First-principles data

[DFT-HSE06] Ge3O4, film with its surfaces parallel to the (010) planes, t ≈ 12 Å, outermost O atoms replaced with Se: calculated band gap = 0.0 eV
[DFT-HSE06] LaAgOSe (P4/nmm), (100) surface, 8.2 Å film: calculated band gap = 1.8 eV
[DFT-PBEsol] ordered Sn0.5Ge0.5 (No. 194), (10-11) surface plane, H-terminated 10.9 Å slab: calculated band gap = 0.5 eV
[optB86b-vdW] ZrTeS4 (P2/m), sheet, 4 layers: calculated band gap = 1.1 eV
[HSE03] In5Ge (No. 65), (1 0 0) surface plane, 10.6 Å thick film: calculated band gap = 0.0 eV
[HSE03] Cs5CuSb2 (R-3m), (11-20) surface, 12.7 Å film: calculated band gap = 0.6 eV
[rVV10] ordered Hf0.75Ti0.25S2 (No. 166): calculated band gap = 0.5 eV
[LDA (VWN)] TaSi (No. 198), (0 0 1) surface plane, 5.0 Å thick film: calculated band gap = 0.0 eV
[DFT-PBEsol] ZrRu2Si2, film with its surfaces parallel to the (100) planes, film thickness ~8 Å, plane indexed on the ordered lattice, Ni replacing the outermost Ru atoms: calculated band gap = 0.0 eV
[HSEsol] NbVNi6 (No. 187): calculated band gap = 0.0 eV
[r²SCAN+rVV10] RhSnTe (No. 14), (1 1 0) surface plane, 8.8 Å thick film (remark: doubtful: the gap is so narrow that the bands may be crossed or inverted): calculated band gap = 0.1 eV
[PBEsol+SOC] ordered Ba0.5Sr0.5S6 (No. 5): calculated band gap = 1.4 eV
[SG4] ordered Cs0.2Rb0.8I (No. 166): calculated band gap = 3.9 eV
[DFT-PBEsol] MgLaIr2Ge2 (No. 164): calculated band gap = 0.0 eV
[DFT-HSE06] CoIn5 (I4/mcm), (100) surface, 3.5 Å film: calculated band gap = 0.0 eV
[DFT-PBEsol] MgCoAs (No. 62), (0 1 0) surface plane, 5.9 Å thick film: calculated band gap = 0.0 eV
[BEEF-vdW] Hf4VN4 (No. 87): calculated band gap = 0.0 eV
[DFT-PBEsol] SrCuSeF (P4/nmm): calculated band gap = 1.3 eV; vs measured: SrCuSeF (P4/nmm): band gap 2.8 eV (film, UV-vis-NIR optical transmission)
[DFT-HSE06] TiRu4Ge3 (No. 139): calculated band gap = 0.0 eV
[DFT-PBEsol] CsScGeBr6 (No. 149), (11-20) surface plane, 10.5 Å thick film: calculated band gap = 2.6 eV
[HSE03] Pb2HgO2Cl2 (C2/m), sheet, 2 layers: calculated band gap = 3.3 eV
[DFT-HSE06] Ba5O4 (I4/m), (100) surface, 8.7 Å film: calculated band gap = 0.0 eV
[HSEsol] Pt2Pd8Bi (No. 12): calculated band gap = 0.0 eV
[DFT-r2SCAN] Ag2Pd3 (Fmmm): calculated band gap = 0.0 eV
[HISS] CuBiO2 (No. 12): calculated band gap = 2.8 eV
[HSEsol+SOC] TaNbPd (No. 129), (1 0 0) surface plane, 6.5 Å thick film: calculated band gap = 0.0 eV
[DFT-HSE06] WVO4 (No. 31), (1 0 0) surface plane, 7.0 Å thick film (remark: doubtful): calculated band gap = 0.7 eV
[DFT-HSE06] YMoN3 (No. 26), (0 1 0) surface plane, 11.8 Å thick film: calculated band gap = 2.1 eV
[HSE12] SrCo2Ga5 (No. 71), (1 0 0) surface plane, 9.9 Å thick film: calculated band gap = 0.0 eV
[HISS+SOC] YScAu2Ga2, film with its surfaces parallel to the (11-20) planes, approximately 9 Å thick: calculated band gap = 0.0 eV
[DFT-HSE06] In4GaAs4Sb (Imm2): calculated band gap = 0.2 eV
[HSE12] NbV2Mo (No. 123), (1 1 0) surface plane, 6.5 Å thick film: calculated band gap = 0.0 eV